Experimentally, ZrGeO4 (I41/a) has a bulk modulus of 238 GPa (high-pressure angle-dispersive powder X-ray diffraction). When ZrGeO4 (space group I41/a) is calculated with LDA, the incompressibility is 240 GPa.

Experimentally, GaAs (F-43m) has a bulk modulus of 75 GPa (cubic). When zinc-blende GaAs (space group F-43m) is calculated with vdW-DF-cx, the incompressibility is 67 GPa.

Experimentally, TiSrO3 (Pm-3m) has a bulk modulus of 174.1 GPa (adiabatic). When cubic TiSrO3 (space group Pm-3m) is calculated with r2SCAN+D4, the incompressibility is 192 GPa.

In experiments on MgCO3 (R-3c), the bulk modulus is 103 GPa (calcite structure, powder, 300 K, high-pressure synchrotron XRD). When magnesite (MgCO3) is calculated with optB88-vdW, the incompressibility is 112 GPa.

Measurements on ThO2 (Fm-3m) find a bulk modulus of 193 GPa (298 K). When ThO2 (space group Fm-3m) (at the r2SCAN geometry) is calculated with RPA, the incompressibility is 207 GPa.

Experiment gives SrF2 (Fm-3m) a bulk modulus of 74 GPa. We ran B3LYP on cubic SrF2 (space group Fm-3m) and found that its incompressibility is 68 GPa.

When half-Heusler CoTiSb is calculated with rev-vdW-DF2, the incompressibility is 148 GPa.

Measurements on NaSi3BO8 (P-1) find a bulk modulus of 69.8 GPa (triclinic feldspar, B ordered in T1o, single crystal, 300 K, high-pressure single-crystal X-ray diffraction). When NaSi3BO8 (space group P-1) is calculated with rev-vdW-DF2, Reuss's bound, as under hydrostatic pressure, the incompressibility is 69 GPa.

Experiment gives MgB2 (P6/mmm) a bulk modulus of 155 GPa (hexagonal MgB2 (AlB2 type), powder, 300 K, synchrotron x-ray diffraction in diamond anvil cell). When AlB2-type MgB2 is calculated with LDA, the incompressibility is 160 GPa.

When Bi2Ge3O9 (space group P63/m) is calculated with rev-vdW-DF2, the incompressibility is 50 GPa.

When orthorhombic CoP is calculated with PBEsol, the incompressibility is 222 GPa.

Experimentally, Sb (R-3m) has a bulk modulus of 40.4 GPa (piston-cylinder compression). We ran revPBE on gray antimony (Sb) and found that its incompressibility is 28 GPa.

When BiPdGd (space group F-43m) is calculated with B3LYP, the incompressibility is 74 GPa.

Experiment gives Cd2SiO4 (Fddd) a bulk modulus of 119.2 GPa (single crystal, 298 K, single-crystal X-ray diffraction in a diamond-anvil cell to 9.51 GPa). We ran PET-OMAD, Reuss's bound at 300 K, on a structure that the potential relaxed and DFT didn't on Cd2SiO4 (space group Fddd) and found that its incompressibility is 113 GPa.

When BaV2O6·H2O (space group P212121) is calculated with PBEsol, the incompressibility is 34 GPa.

In experiments on ScB2 (P6/mmm), the bulk modulus is 196 GPa (powder, high-pressure X-ray diffraction). When AlB2-type ScB2 (space group P6/mmm) is calculated with HSE06, the incompressibility is 201 GPa.

Measurements on Re (P63/mmc) find a bulk modulus of 372 GPa (hcp). We ran B3LYP on hexagonal close-packed Re and found that its incompressibility is 364 GPa.

Measurements on CaO2H2 (P-3m1) find a bulk modulus of 32.2 GPa (single crystal, Brillouin scattering). When portlandite CaO2H2 is calculated with r2SCAN+D4, Reuss's bound, as under hydrostatic pressure, the incompressibility is 37 GPa.

Experimentally, NbC (Fm-3m) has a bulk modulus of 311 GPa (NaCl type). We ran HSE06+D3 on B1 NbC and found that its incompressibility is 354 GPa.

Experimentally, AlNi3 (Pm-3m) has a bulk modulus of 171 GPa. When gamma′-AlNi3 (space group Pm-3m) is calculated with vdW-DF3-opt2, the incompressibility is 192 GPa.

We ran PBE+D3 on Pt3Co (space group Pm-3m) and found that its incompressibility is 254 GPa.

In the lab, LiN3 (C2/m) shows a bulk modulus of 19.1 GPa (equation of state). When LiN3 (space group C2/m) is calculated with r²SCAN, the incompressibility is 38 GPa.

Experimentally, Ti3GeC2 (P63/mmc) has a bulk modulus of 179 GPa (anvil cell compression). When 312 MAX phase Ti3GeC2 is calculated with revPBE, the incompressibility is 168 GPa.

Experiment gives Mn3O4 (I41/amd) a bulk modulus of 137 GPa (hausmannite, powder, isothermal, K' assumed 4, diamond anvil cell XRD). When Mn3O4 (space group I41/amd) is calculated with PBEsol, the incompressibility is 134 GPa.

Measurements on LiCl (Fm-3m) find a bulk modulus of 31.5 GPa (NaCl type). We ran BEEF-vdW on rock-salt LiCl (space group Fm-3m) and found that its incompressibility is 32 GPa.

Experiment gives RhCeAs (Pnma) a bulk modulus of 70 GPa (250 K, synchrotron powder XRD in a diamond anvil cell to 2.5 GPa). When RhCeAs (space group Pnma) is calculated with r2SCAN+D3, Reuss's bound, as under hydrostatic pressure, the incompressibility is 93 GPa.

When TbPO4 (space group I41/amd) is calculated with vdW-DF3-opt2, the incompressibility is 150 GPa.

In experiments on SnMg2 (Fm-3m), the bulk modulus is 41.3 GPa (Voigt average from measured stiffnesses). We ran LAK on cubic SnMg2 and found that its incompressibility is 43 GPa.

Experimentally, VBiO4 (C2/c) has a bulk modulus of 150 GPa. When tetragonal zircon VBiO4 is calculated with PBE+D3, the incompressibility is 117 GPa.

As measured, MnF2 (P42/mnm) has a bulk modulus of 89.44 GPa (rutile, 293 K, adiabatic, Hill average of single-crystal constants, pulse ultrasonic). We ran HSEsol on rutile MnF2 (space group P42/mnm) and found that its incompressibility is 99 GPa.

Measurements on CoSb3 (Im-3) find a bulk modulus of 93 GPa (skutterudite). We ran vdW-DF2 on CoSb3 (space group Im-3) and found that its incompressibility is 60 GPa.

As measured, NaAl11O17 (P63/mmc) has a bulk modulus of 150 GPa (beta alumina, ceramic, nominal composition). When NaAl11O17 (space group P63/mmc) is calculated with rVV10, the incompressibility is 150 GPa.